Computed values

| Compound | Space group | Case | Method | Calculated band gap Eg [eV] | measured |
|---|---|---|---|---|---|
| cubic CsAu (caesium auride) | Pm-3m, cubic | +1% (001) biaxial strain, out-of-plane dimension fixed | HSE06 | 1.0 | unstrained CsAu (Pm-3m): optical gap = 2.6 eV (optical absorption) |
| Ga | Cmce | - | PBEsol | 0.0 | band gap = 0 eV (a metal, no gap) |
| tetragonal InBN2 | P-4m2, tetragonal | (110) in-plane biaxial strain of +1% | HSE06@PBE | 1.9 | - |
| alpha-dilithium oxide | - | - | GW (G₀W₀@PBE) | 7.3 | optical gap = 6.6 eV (optical absorption) |
| hexagonal AlB2 (aluminium diboride) | P6/mmm, hexagonal | - | r2SCAN | 0.0 | - |
| half-Heusler YNiBi | F-43m, cubic | - | HSE06 | 0.3 | - |
| cubic Li3Bi | Fm-3m | - | GW (G₀W₀@PBE) | 0.9 | band gap = 0.7 eV (thermal gap) |
| KI | Fm-3m | - | HSE06 | 5.1 | band gap = 6.2 eV (B1 (NaCl-type)) |
| Cs2TeI6 | Fm-3m | +1.6% biaxial strain in the (001) plane | optB86b-vdW | 1.2 | unstrained Cs2TeI6 (Fm-3m): optical gap = 1.59 eV (approximate, UV-visible diffuse reflectance) |
| zinc-blende AlP | F-43m | +1.5% shear strain between [001] and [110] | GW (G₀W₀@PBE) | 2.2 | unstrained AlP (F-43m): band gap = 2.45 eV (300 K, indirect) |
| cubic BAs (boron monoarsenide) | F-43m, cubic | lattice fixed to that of BP | GW (G₀W₀@PBE) | 1.5 | unstrained BAs (zincblende, F-43m): band gap = 1.82 eV |
| rock-salt calcium monosulfide | Fm-3m, cubic | +1.6% (111) biaxial strain, out-of-plane dimension fixed | LDA (VWN) | 2.1 | unstrained CaS (Fm-3m): band gap = 4.4 eV |